RPBE predicts that a (11-20)-oriented surface of trigonal CuScTe2 (P3m1, no. 156) (6.4 Å film) has an electron affinity of 4.1 eV. LDA gives monoclinic CoNi2RuSi8 (P2/m, no. 10) a near-Fermi-level density of states (DOS, window half-width ≈ 0.4 eV) of 0.285 states/eV per atom. PET-OMAD-S (machine-learned potential) gives monoclinic ordered Ga0.6Al0.4As (Cm, no. 8) a cell volume per atom of 23 Å³/atom. r²SCAN+SOC predicts that a (110)-oriented surface of tetragonal Si2W (6.8 Å film) has a near-Fermi-level density of states (DOS, window half-width ≈ 0.2 eV) of 0.631 states/eV per atom. SevenNet-0 (machine-learned potential) predicts that Fe2Pt3Pd3 (P4mm) has a stiffness matrix element C44 of 95.49 GPa and a VRH Poisson's ratio of 0.353. HSE03 gives a sheet of Sn2S3Se (Pmc21) (1 layer) a calculated minimum direct band gap of 1.692 eV. PBE predicts that Pb substituting for Ga (site 3 of 3) in InGa3N4 (P3m1) (1 in 12) has a lattice parameter along the a axis of 3.343 Å, a cell length c of 10.95 Å, a mean distance between the dopant and its 4 nearest neighbours of 2.234 Å and a volume change per atom of 3.715 %. HSE06 gives a sheet of In3Ga3S3Te2Se (remark: doubtful) an E_vac − E_VBM of 6.1 eV. LDA predicts that a (110)-oriented surface of tetragonal ordered Sc0.5In0.5N (P4/mmm, no. 123) (9.0 Å film) has a calculated band gap of 0.2 eV. r²SCAN gives W_{Ta} (q = 0) in trigonal S3SeTaW (P3m1, no. 156) (24-atom cell, from the pure elements) (remark: doubtful: it includes the strain energy of another functional's geometry) a formation energy E_f of 0.8 eV. PBEsol predicts that trigonal GaIn2Sb3 (P3m1, no. 156) (remark: doubtful) has a near-Fermi-level density of states (DOS, window half-width ≈ 0.2 eV) of 0.026 states/eV per atom. PBE predicts that a (010)-oriented surface of monoclinic BiGe2SbTe5 (Cm, no. 8) (9.2 Å film) (remark: doubtful: the gap is so narrow that the bands may be crossed or inverted) has a calculated minimum direct band gap of 0.119 eV. PBE+D3(BJ) predicts that orthorhombic ordered Ga0.25Al0.75 (Cmmm, no. 65) has a near-Fermi-level density of states (DOS, window half-width ≈ 0.4 eV) of 0.390 states/eV per atom. WC predicts that Va_{P} (q = 0) (site 4 of 4) in triclinic Al3AsP2 (P1, no. 1) (24-atom cell) (remark: doubtful) has a total magnetization of the cell of 0.264 Bohr magnetons and a largest local spin magnetic moment μ_spin of 0.017 Bohr magnetons. PET-MAD-S 1.6 (machine-learned potential) predicts that trigonal CIn2S (P3m1, no. 156) has a lowest q = 0 optical phonon frequency ν_opt (minus sign if imaginary) of 71.56 cm⁻¹. LDA (VWN) gives an atomically thin sheet of rhombohedral Bi3Se4 (R-3m, no. 166) (2 layers) a near-Fermi-level density of states (DOS, window half-width ≈ 0.2 eV) of 0.356 states/eV per atom. HSE06@PBE predicts that an atomically thin sheet of gamma-GaSe (R3m, no. 160) (4 layers) has a calculated band gap of 1.8 eV. When GaSe (R3m) is measured, the band gap is 3.5 eV (film, doped, 1 layer, 77 K, Scanning tunnelling spectroscopy). HSE06@PBE predicts that a (100)-oriented surface of orthorhombic GaLiS2 (Pmn21, no. 31) (9.5 Å film) has an electron affinity of 3.3 eV. PBE predicts that Va_{Cd} (q = 0) (site 2 of 2) in monoclinic ordered Mg0.25Cd0.5Zn0.25O (Pm, no. 6) (32-atom cell, from the pure elements) (remark: doubtful: it includes the strain energy of another functional's geometry) has a formation energy E_f of 4.2 eV. PBEsol predicts that Cd substituting for Li in alpha-LiAlO2 (R-3m) (1 in 16) (remark: doubtful: it includes the strain energy of another functional's geometry) has an energy of substitution of 6.5 eV. PBEsol gives the (110) surface of ZnO (F-43m) (4.8 Å film) an E_vac − E_VBM of 5.9 eV. In the lab, ZnO (P63mc) shows an ionisation energy of 7.92 eV. PBEsol gives orthorhombic Hf3N4V (Cmmm, no. 65) a near-Fermi-level density of states (DOS, window half-width ≈ 0.4 eV) of 0.377 states/eV per atom, a spin polarization P close to the Fermi level of 2.67 % and a largest local spin magnetic moment μ_spin of 0.896 Bohr magnetons. PBE gives Va_{Sn} (q = 0) (next to 1 Si and 3 Sn) in rhombohedral ordered Sn0.5Ge0.25Si0.25 (R3m, no. 160) (28-atom cell, from the pure elements) a formation energy E_f of 0.4 eV. HSE06 predicts that tetragonal HfO4Si (P-421m, no. 113) has a calculated band gap of 4.9 eV. Measurements on HfO4Si (amorphous) find a band gap of 6.0 eV.